First-principles data

| formula | symmetry | case | functional | remark | result | observed |
|---|---|---|---|---|---|---|
| Nb3Hf3C4 | No. 156 | at 12 GPa | DFT-r2SCAN | - | theoretical band-gap energy 0.00 eV | - |
| ZrAl2MgO6 | No. 155 | - | DFT-PBE | - | volume per atom 9.7 Å³/atom | - |
| SrCaSi | Pnma | - | DFT-PBEsol | - | volume per atom 29.3 Å³/atom | volume 30.63 Å³/atom (diffraction) |
| CaCu5-type Cu5Sr | - | - | DFT-PBEsol | - | density of states N(E) averaged over approximately EF ± 0.2 eV 0.480 states/eV per atom | - |
| β-gallium oxide | - | - | PET-OMat-S (machine-learned potential) | - | volume per atom 11.0 Å³/atom | volume 10.44 Å³/atom (273 K, diffraction) |
| Zr2GeSiO8 | No. 160 | at 6 GPa | DFT-PBE | - | volume per atom 23.6 Å³/atom | - |
| BiSb3S6 | - | two-dimensional crystal | DFT-PBE | - | hole eff. mass (directional harmonic avg.) 4.553 m0 | - |
| NbHfCN | No. 160 | - | DFT-PBEsol | - | volume per atom 11.3 Å³/atom | - |
| manganese selenide | No. 36 | - | DFT-PBEsol | - | volume per atom 23.2 Å³/atom | MnSe (P63mc): volume 24.70 Å³/atom (diffraction) |
| ThCr2Si2-type Pd2BaAs2 | - | - | DFT-PBEsol | doubtful: it includes the strain energy of another functional's geometry | enthalpy of formation -0.75 eV per atom | - |
| Au2Na4CSe | No. 38 | - | PET-OMAD-S (machine-learned potential) | - | volume per atom 20.1 Å³/atom | - |
| Al3BSb2As2 | No. 25 | - | DFT-PBE | - | volume per atom 24.0 Å³/atom | - |